tetragonal Na2Ti2As2O [I4/mmm, #139]
functional: BEEF-vdW
a-axis length: 4.094 Å
unit cell dimension c: 15.350 Å
lab value: a = 4.081, c = 15.331 Å (anti-K2NiF4 type, 310 K, powder neutron diffraction)

NaCl-type YS
functional: RPBE
isotropic shear modulus: 40.4 GPa
Young's modulus (isotropic average): 105 GPa
effective isotropic Poisson ratio: 0.300
elastic stiffness coefficient c11: 209 GPa
elastic stiffness coefficient c12: 27.0 GPa
elastic stiffness coefficient c13: 27.0 GPa
lab value: shear modulus 48.88 GPa (single crystal, isotropic average of ultrasonic single-crystal elastic constants), Young's modulus 125.5 GPa (single crystal, isotropic average of ultrasonic single-crystal elastic constants), Poisson's ratio 0.284 (NaCl type, polycrystal), C11 250 GPa, C12 20 GPa

δ-TaN
functional: r²SCAN
V/N: 10.6 Å^3/atom
lab value: TaN (P6/mmm): volume 11.31 Å³/atom (diffraction)

Tl3TaS4 [I-43m]
functional: LDA
a-axis length: 7.466 Å
lab value: a = 7.67 Å (diffraction)

B33 ZrNi
functional: BEEF-vdW
V/N: 17.0 Å^3/atom
lab value: volume 16.65 Å³/atom (diffraction)

orthorhombic BaFeF4 [Cmc21, #36]
functional: RPBE
computed energy gap: 0.67 eV

cubic NiCr2O4
functional: r²SCAN
μ_spin(Ni): 1.58 μB
lab value: NiCr2O4 (Fddd): ordered moment 1.83 μB (for Ni, 2 K, neutron powder diffraction)

orthorhombic Cs2HgSn3S8 [P212121, #19]
functional: HSEsol
a-axis length: 7.698 Å
b-axis length: 12.585 Å
unit cell dimension c: 17.886 Å
lab value: a = 7.667, b = 12.341, c = 17.901 Å (293 K, diffraction, on the paper's own axes)

perovskite BaZrS3, on the r2SCAN+rVV10 structure
functional: r2SCAN+rVV10 with independent particles and HSE06's gap
ε∞: 7.83

monoclinic K2EuSiSe5 [P21/c, #14]
functional: r2SCAN+D4
net magnetization: 0.78 Bohr magnetons per atom

orthorhombic PbVO3Cl [Pnma, #62]
functional: r2SCAN0
V/N: 16.1 Å^3/atom

cubic TlCl [Pm-3m, #221]
functional: optB86b-vdW
elastic stiffness coefficient c33: 47.1 GPa
elastic stiffness coefficient c44: 10.9 GPa
elastic stiffness coefficient c66: 10.9 GPa
lab value: C44 7.69 GPa (cubic, single crystal, 298 K)

rhombohedral Sn4As3 [R-3m, #166]
functional: OFR2
V/N: 24.6 Å^3/atom
lab value: volume 24.76 Å³/atom (diffraction)

orthorhombic RbTiO(AsO4) [Pna21, #33]
functional: r2SCANh
remark: of the electrons alone, at long wavelengths
refractive index: 1.83
birefringence Δn: 0.0916
lab value: refractive index 1.8363 (single crystal, at 632.8 nm, middle principal value, 293 K), size of the birefringence 0.0782 (at 1064 nm)

tetragonal TlSe [I4/mcm]
functional: OFR2
computed energy gap: 0.00 eV
lab value: band gap 0.74 eV

EuO [Fm-3m]
functional: HSE06
elastic stiffness coefficient c33: 186 GPa
elastic stiffness coefficient c44: 56.7 GPa
elastic stiffness coefficient c66: 56.7 GPa
lab value: C44 54 GPa (ultrasonic velocity)

zircon-type LuVO4 [I41/amd, #141]
functional: HSE06+D3
remark: the highest polar mode's
TO(Γ) frequency: 849 1/cm

L12 YbIn3
functional: rVV10
longitudinal sound velocity: 3.00 km s⁻¹
S-wave velocity VS: 1.73 km s⁻¹
Debye temperature θD: 193 K

Nb2AlC MAX phase
functional: optB88-vdW
isotropic shear modulus: 112 GPa
Young's modulus (isotropic average): 278 GPa
effective isotropic Poisson ratio: 0.235
elastic stiffness coefficient c11: 308 GPa
elastic stiffness coefficient c12: 92.9 GPa
elastic stiffness coefficient c13: 120 GPa
lab value: shear modulus 117 GPa (polycrystal, ultrasonic speeds of sound), Young's modulus 286 GPa (polycrystal, ultrasonic speeds of sound), Poisson's ratio 0.21 (polycrystal, ultrasonic speeds of sound)

CaF2 [Fm-3m]
functional: revPBE
ε∞: 2.22
lab value: electronic permittivity 2.06

TlBiS2 [R-3m]
functional: PBEsol
a-axis length: 4.084 Å
unit cell dimension c: 21.740 Å
lab value: a = 4.1, c = 21.9 Å (x-ray diffraction)

tetragonal BaCuSF [P4/nmm, #129]
functional: r²SCAN
a-axis length: 4.090 Å
unit cell dimension c: 9.067 Å
lab value: a = 4.123, c = 9.033 Å

olivine LiNiPO4
functional: rVV10
remark: in its own antiferromagnetic order
net magnetization: 0.00 Bohr magnetons per atom

B19 TiPd [Pmma, #51]
functional: revPBE+D3
E_f: -0.56 eV atom⁻¹

rock-salt TmTe, 4f electrons in the valence
functional: PBE+U
V/N: 32.9 Å^3/atom
lab value: volume 31.82 Å³/atom (diffraction)

rhombohedral Sb2Te3
functional: BEEF-vdW
a-axis length: 4.365 Å
unit cell dimension c: 32.765 Å
lab value: a = 4.25, c = 30.4 Å (tetradymite type, hexagonal axes)

baddeleyite-type HfO2
functional: HSE06
computed direct band gap: 5.76 eV
lab value: smallest direct gap 5.61 eV (monoclinic, powder, 300 K, diffuse reflectance)

szomolnokite (FeSO4·H2O) [C2/c, #15]
functional: HSE06+D3
remark: D3 may have made this false
a-axis length: 6.923 Å
b-axis length: 7.626 Å
unit cell dimension c: 7.595 Å
β: 116.29 deg
lab value: a = 7.086, b = 7.55 Å (295 K, synchrotron powder X-ray diffraction, on the paper's own axes)

corundum-type V2O3 [R-3c, #167]
functional: HSEsol
remark: in its own antiferromagnetic order
net magnetization: 0.00 Bohr magnetons per atom

thortveitite-type Mn2P2O7
functional: PBEsol
remark: in its own antiferromagnetic order
net magnetization: 0.00 Bohr magnetons per atom

zinc-blende CdS [F-43m, #216]
functional: HSE06
computed energy gap: 2.10 eV
lab value: band gap 2.42 eV (sphalerite, 298 K)

cubic LiZnP [F-43m, #216], on the r2SCAN structure
functional: G₀W₀@r2SCAN
computed direct band gap: 2.65 eV